First-principles data

* C54 TiSi2 (Fddd): r²SCAN isotropic shear modulus 121 GPa, isotropic Young's modulus 286 GPa, C11 337 GPa, C13 86.4 GPa, C33 426 GPa, C44 77.5 GPa [observed: shear modulus 115 GPa, Young's modulus 255.6 GPa (ceramic, 293 K, hot pressed, grain size 20-30 um)]
* cubic V2FeO4 (No. 227): r2SCAN+D4 enthalpy of formation -2.4 eV per atom
* monoclinic Bi4Pb7Se13 (No. 12), based on the r²SCAN-rVV10 crystal structure: G0W0@r2SCAN, plus r2SCAN's shift by spin-orbit coupling computed Eg^dir 0.39 eV [observed: optical gap 0.23 eV (at an unstated temperature, by diffuse reflectance)]
* orthorhombic lithium thioindate (LiInS2) (No. 33), at the r2SCAN geometry: an optimally tuned hybrid with spin-orbit coupling computed Eg^dir 4.01 eV [observed: band gap 3.54 eV (single crystal)]
* scheelite-type europium(II) tungstate, at the r2SCAN geometry: HSE06 (remark: on the structure from r²SCAN) high-frequency dielectric constant 4.19 [observed: electronic permittivity 3.24 (scheelite type)]
* tetragonal potassium superoxide: optB86b-vdW computed energy gap 0.0 eV
* Ag3PO4 (P-43n): rev-vdW-DF2 mean atomic volume 14 Å³ per atom [observed: volume 13.68 Å³/atom (diffraction)]
* tetragonal SnTiRh2 (No. 139): vdW-DF-cx enthalpy of formation -0.8 eV per atom
* tetragonal europium diselenide (EuSe2) (No. 140): HSE06 enthalpy of formation -1.5 eV per atom
* downeyite (selenium dioxide): HSE06 a-axis length 8.593 Å, lattice constant c 5.080 Å [observed: a = 8.353, c = 5.051 Å (tetragonal)]
* tetragonal neodymium vanadate (NdVO4) (No. 141): MS2 enthalpy of formation -3.1 eV per atom
* B2 thallium bromide: HSE06+D3 static dielectric constant κ 38 [observed: static permittivity 29.8 (cubic, 298 K)]
* Na2In2GeS6 (Cc): B3LYP a-axis length 12.431 Å, unit cell dimension b 8.055 Å, lattice constant c 12.664 Å, β 108.59 degrees [observed: a = 12.165, b = 7.821, c = 12.236 Å (single crystal, 293 K, single-crystal X-ray diffraction, on the paper's own axes)]
* β-germanium disulfide, based on the r²SCAN-rVV10 crystal structure: r2SCAN0 computed energy gap 4.4 eV [observed: GeS2 (phase not stated): band gap 3.4 eV]
* YAG (YAG): r2SCAN+D3 a-axis length 11.976 Å [observed: a = 12 Å (cubic)]
* Sm2Ti2O5S2 (I4/mmm): HSE06 (remark: 4f levels left out) computed energy gap 2.0 eV [observed: band gap 2.0 eV]
* CdI2-type vanadium(II) chloride: B3LYP (remark: it relaxed far from the starting structure) computed Eg^dir 4.49 eV
* tetragonal In2HgTe4 (No. 121), based on the r²SCAN-rVV10 crystal structure: HSE06 (remark: on the structure from r²SCAN+rVV10, of the electrons alone, at long wavelengths) real part of the refractive index 3.03, birefringence Δn 0.0181
* orthorhombic nickel niobate (NiNb2O6) (No. 60): r2SCAN+D4 local spin moment on Ni 1.65 μ_B
* CaTi2O4-type magnesium chromite: optB88-vdW B0 192 GPa [observed: bulk modulus 185.4 GPa (with its pressure derivative fixed at 4, by x-ray diffraction under pressure)]
* cesium silver bismuth bromide double perovskite, based on the r²SCAN-rVV10 crystal structure: r2SCANh computed energy gap 2.1 eV [observed: band gap 1.95 eV (double perovskite, single crystal, indirect)]
* yttrium gallium garnet (Y3Ga5O12): r2SCANh mean atomic volume 11 Å³ per atom [observed: volume 11.55 Å³/atom (diffraction)]
* Gd(NO3)(OH)2 (P21): vdW-DF3-opt2 enthalpy of formation -1.6 eV per atom
* L12 AuCu3 (No. 221): rev-vdW-DF2 mean atomic volume 13 Å³ per atom [observed: volume 13.08 Å³/atom (diffraction)]